DFT results

When ZnCdMg2O4 (No. 6) (+2% equibiaxial strain in (001)) is calculated with PBEsol (remark: without LO-TO splitting), the highest-frequency Γ mode without LO–TO splitting is 560 cm⁻¹.
When wurtzite magnesium telluride is calculated with PBE+D3(BJ) (remark: without LO-TO splitting), the highest-frequency Γ mode without LO–TO splitting is 267 cm⁻¹.
When an isolated sheet of Sn2GeCdO4 (constrained to the Sn2GeZnO4 lattice) is calculated with r2SCAN (remark: without LO-TO splitting), the highest-frequency Γ mode without LO–TO splitting is 564 cm⁻¹.
In experiments on BaO (Fm-3m) at ambient pressure, the highest zone-centre phonon is 146 cm⁻¹ (infrared TO mode). When rock salt baria (No. 225) (4 GPa) is calculated with revTPSS (remark: without LO-TO splitting), the highest-frequency Γ mode without LO–TO splitting is 134 cm⁻¹.